Computed values

formula	symmetry	case	method	remark	net magnetic moment μ [Bohr magnetons per atom]	measured
hexagonal NdHI2	P63/mmc	-	SCAN+rVV10	-	0.75	-
trigonal V2SSe2Te	P3m1	-	rVV10	-	0.33	-
ilmenite-type nickel(II) titanate	-	-	r²SCAN+rVV10	not the ground state	0.40	saturation moment per atom = 0.446 μB (in a saturating field, 1.5 K, pulsed-field magnetisation)
monoclinic Co2Fe3	C2/m	-	DFT (LDA)	-	2.21	-
cubic Rb2VMnF6	Fm-3m	-	M06	-	0.20	-
TiSTe	P-6m2	at 1.5 GPa	DFT (LDA)	-	0.00	-
tetragonal BaNi2Ge2O7	I4/mmm	-	DFT-PBEsol	not the ground state	0.31	-
orthorhombic Y2MnCo2	Immm	-	DFT-r2SCAN	-	0.95	-
cubic Co2FeAl	Fm-3m	-3% (001) biaxial strain, out-of-plane dimension fixed	HISS	-	1.27	unstrained Co2FeAl (Fm-3m): saturation moment per atom = 1.32 μB (low temperature compared to Tc, SQUID magnetometry)
tetragonal Ba2Mn3As2O2	I-4m2	-	DFT-PBEsol	-	0.47	-
L12 VPd3	-	uniaxially strained by +1.5% along [111]	WC	not the ground state; doubtful	0.31	-
Cu3Au-type VPt3	-	-	DFT-r2SCAN	doubtful	0.33	saturation moment per atom = 0.025 μB (4.2 K, high-field magnetization to 150 kOe)
cubic Sc3FeO	Pm-3m	under biaxial strain of -1.5% in the (111) plane	AM05	-	0.24	-
tetragonal Co6CuRuAl4	I4mm	-	DFT-r2SCAN	doubtful: it relaxed to a cell whose proportions differ from the given one's by over 8%	0.83	-
spinel MgV2O4	-	-	rev-vdW-DF2+U	not the ground state	0.57	-
trigonal InCdVBr6	P312	-	DFT-r2SCAN	-	0.23	-
cubic PdMn7	Fm-3m	-	DFT-HSE06	doubtful: the cells may be in different spin or electronic states, so their differences needn't come from the stated change	3.19	-
WMn2Pt	P4/mmm	-	DFT (LDA)	-	0.35	-
rhombohedral ScMnFeCo3	R3m	-	DFT-PBEsol	-	1.59	-
orthorhombic Mn2SnS4	Cmmm	+0.75% [010]/[100] shear strain	DFT (LDA)	-	0.00	-
orthorhombic MnCo2Sn3	Cmmm	-	DFT-r2SCAN	-	0.76	-
cubic CoPdSi	F-43m	lattice parameters set to IrPdSi values	SCAN	-	0.14	-
trigonal Cs2PbMnBr6	P-3m1	-	MGGAC	-	0.50	-
orthorhombic Zr2Co2Ag	Immm	under biaxial strain of +0.75% in the (001) plane	TM	-	0.16	-